- Lu-V-In compound Lu$_{12}$V$_3$In$_2$ in I4/mmm: DFT (PBE) enthalpy of formation 0.0 eV/atom
- copper manganese phosphide CuMnP in P4/nmm, under uniaxial strain of +1.2% in the [100] direction: DFT (PBE) mean atomic volume 13 Å³/atom
- zinc-blende SnGe: DFT (PBEsol) (remark: doubtful: it includes the strain energy of another functional's geometry) E − E(R$\bar{3}$m) -62.42 meV atom⁻¹
- polar orthorhombic hafnia in Pca2$_1$, under uniaxial strain of +1% in the [100] direction: DFT (PBE) energy relative to the unstrained structure 0.895 meV atom⁻¹, σ (uniaxial, tension positive) 2.771 GPa
- Mn-Fe-Co-Ni compound MnFe$_2$CoNi$_8$ in Pmmm: WC theoretical band gap E$_g$ 0.0 eV
- hexagonal diamond tin: DFT (PBEsol) (remark: doubtful) mass density 5.696 g/cm³ [experimental value: Sn (β (white), I41/amd): density 7290 kg/m³ (293 K)]
- BiSbSeTe$_2$, 2D sheet, uniaxial strain ε$_{xx}$ = +3%, x ∥ shortest lattice vector: DFT (PBEsol) energy relative to the unstrained structure 5.098 meV atom⁻¹, 2D uniaxial stress σ (positive in tension) 1.747 N/m
- Nb3MoRu5Co3 in Pmm2, +2% uniaxial strain along [001]: revTPSS DOS within ~0.4 eV of E$_F$ 1.022 states/eV per atom, energy relative to the unstrained structure 3.650 meV atom⁻¹, σ (uniaxial, tension positive) 4.451 GPa
- RbAsF$_6$ (rubidium hexafluoroarsenate) in R$\bar{3}$, under uniaxial strain of -2.4% in the [0001] direction: DFT (PBE) (remark: doubtful) harmonic mean of the directional hole effective masses 6.914 m_e
- Cu-Au-In compound Cu$_2$AuIn in F$\bar{4}$3m, under 8 GPa: SevenNet-l3i5 (machine-learned potential) (remark: without LO-TO splitting) highest phonon wavenumber at q = 0 (without LO–TO splitting) 160 cm-1
- GaSe (gallium(II) selenide), 2D sheet: HSE06@PBE ionisation energy 6.3 eV
- hafnium niobium aluminum carbide HfNbAlC in P$\bar{6}$m2, P$\bar{6}$m2 ordering, 0% unlike pairs: DFT (PBE) DOS within ~0.4 eV of E$_F$ 0.378 states/eV per atom
- lithium germanide Li$_3$Ge in Fm$\bar{3}$m: revPBE+SOC DOS within ~0.2 eV of E$_F$ 0.328 states/eV per atom, Fermi velocity averaged over the Fermi surface 7.541 10⁵ m/s
- Ta-Nb-Al compound TaNbAl$_{10}$ in P312, biaxially strained by +1.5% in the (0001) plane: DFT (PBE) a-axis lattice constant 5.086 Å, c-axis lattice parameter 8.922 Å, mass density 4.517 g/cm³, ⟨d$_{NN}$⟩ 2.795 Å, shortest Al–neighbor distance in the first coordination shell 2.788 Å, maximum first-shell bond length around aluminum 3.009 Å
- NbW3 in Cmmm, +3% biaxial strain in the (001) plane: PW91 DOS within ~0.2 eV of E$_F$ 0.441 states/eV per atom, energy relative to the unstrained structure 38.01 meV atom⁻¹, average in-plane stress (tensile positive) 11.26 GPa
- 2H graphite (carbon): optB88-vdW mean atomic volume 9 Å³/atom [experimental value: volume 8.82 Å³/atom (diffraction)]
- niobium molybdenum sulfide NbMoS$_4$ in P$\bar{6}$m2, biaxially strained by +4.5% in the (0001) plane: GFN1-xTB (tight binding) theoretical band gap E$_g$ 0.0 eV
- PbSnSbBi in R3m, under 1.5 GPa: r²SCAN+rVV10 (remark: doubtful) Fermi velocity averaged over the Fermi surface 9.049 10⁵ m/s
- CoAu5Cu4 in Imma: DFT (PBE) enthalpy of formation 0.0 eV/atom
- LaAlRu in Imma, +2.25% biaxial strain in the (001) plane, other dimensions held: DFT (PBE) ⟨d$_{NN}$⟩ 2.771 Å, shortest La–neighbor distance in the first coordination shell 2.805 Å, maximum first-shell bond length around lanthanum 2.805 Å
- zinc-blende SiSn: DFT (PBE) mean atomic volume 28 Å³/atom
- tungsten molybdenum selenide WMoSe$_4$ in P$\bar{6}$m2: GW (G0W0@PBE) theoretical band gap E$_g$ 1.2 eV [experimental value: Mo0.5W0.5Se2 (monolayer, P63/mmc): optical gap 1.63 eV (monolayer, 12 K, photoluminescence)]
- Ba2Mn2Sb3Bi in Immm, -3% biaxial strain in the (001) plane: PET-OMat-S (machine-learned potential) energy relative to the unstrained structure 8.531 meV atom⁻¹, average in-plane stress (tensile positive) -1.449 GPa
- Pt$_4$S$_3$Se$_5$ in P3m1: rev-vdW-DF2 mean atomic volume 20 Å³/atom
- SnZnSSe, sheet, -1% uniaxial strain in its plane, at right angles to a shortest lattice vector: DFT (PBEsol) in-plane transverse strain 0.274 %
- Ta2Mo2Co11Ni in Amm2: DFT (PBE) magnetization M 0.2 μB/atom
- indium gallium phosphide In$_3$GaP$_4$ in Cm, biaxially strained by +0.75% in the (001) plane: DFT (PBE) CBM effective mass 0.05 m_e
- Zn$_2$SeTe in P$\bar{4}$m2, under uniaxial strain of +1% in the [110] direction: Stillinger-Weber (force field) lowest zone-center optical phonon frequency (negative if imaginary) 107.6 cm-1
- In2GaNSb2 in Imm2: DFT (PBE) theoretical band gap E$_g$ 0.0 eV
- Ge$_5$Sn$_3$ in P3m1, under uniaxial strain of -3.6% in the [0001] direction, other dimensions fixed: GFN1-xTB (tight binding) energy relative to the unstrained structure 13.38 meV atom⁻¹, σ (uniaxial, tension positive) -4.489 GPa
- VSnAs$_2$Cl$_2$ in P2/m, under 0.5 GPa: DFT-LDA magnetization M 0.1 μB/atom
- Au in Fm-3m: EAM (force field) G$_{VRH}$ 27.53 GPa, VRH Young's modulus 78.29 GPa, second-order elastic constant C$_{11}$ 186.5 GPa, second-order elastic constant C$_{12}$ 157.5 GPa, second-order elastic constant C$_{44}$ 42.20 GPa, VRH Poisson's ratio 0.422 [experimental value: shear modulus 27.8 GPa (298 K), Young's modulus 78 GPa (isotropic), C11 186 GPa (single crystal, 298 K, adiabatic), C12 157 GPa (single crystal, 298 K, adiabatic), C44 40 GPa (single crystal), Poisson's ratio 0.44 (293 K)]